{"formula": "Ta3Ru8Al", "sg": "R3m", "xc": "PET-OMat-S (machine-learned potential)", "average volume per atom [A^3/atom]": 15.5}
{"formula": "Cd3SSeTe", "sg": "P3m1", "case": "-1.5% biaxial strain in the (0001) plane", "xc": "PET-OMat-S (machine-learned potential)", "average volume per atom [A^3/atom]": 30.1}
{"formula": "Ga2NP", "sg": "P3m1", "xc": "LDA", "average volume per atom [A^3/atom]": 15.3}
{"formula": "TaCuAl", "sg": "Amm2", "case": "at 4 GPa", "xc": "EAM (force field)", "average volume per atom [A^3/atom]": 14.7}
{"formula": "NbW2MoS8", "sg": "Imm2", "case": "-4.5% uniaxial deformation along [001]", "xc": "PBE+D3(BJ)", "average volume per atom [A^3/atom]": 17.1}
{"formula": "SrSnHf2O6", "sg": "P4/mmm", "xc": "PBEsol", "average volume per atom [A^3/atom]": 13.7}
{"formula": "ScBN2", "sg": "P-6m2", "xc": "LDA", "remark": "doubtful: it relaxed to a cell whose proportions differ from the given one's by over 8%", "average volume per atom [A^3/atom]": 12.9}
{"formula": "InGaS2", "sg": "P-6m2", "case": "-1.5% uniaxial deformation along [0001]", "xc": "PBE+D3", "average volume per atom [A^3/atom]": 24.2}
{"formula": "Pb2ZrTiO6", "sg": "I4/m", "case": "biaxial ε_∥ = -1.5%, (001) plane", "xc": "PBEsol", "average volume per atom [A^3/atom]": 12.7}
{"formula": "hexagonal-diamond Ge", "sg": "P63/mmc", "case": "under 4.5 GPa pressure", "xc": "optB88-vdW", "average volume per atom [A^3/atom]": 22.7, "measured": "Ge (Fd-3m) at ambient pressure: volume 22.63 Å³/atom (diffraction)"}
{"formula": "TiTa2Si6", "sg": "C222", "case": "-0.8% uniaxial deformation along [100]", "xc": "PBEsol", "average volume per atom [A^3/atom]": 14.1}
{"formula": "face-centered cubic Ti", "xc": "LDA", "average volume per atom [A^3/atom]": 16.1, "measured": "Ti (P63/mmc): volume 17.66 Å³/atom (diffraction)"}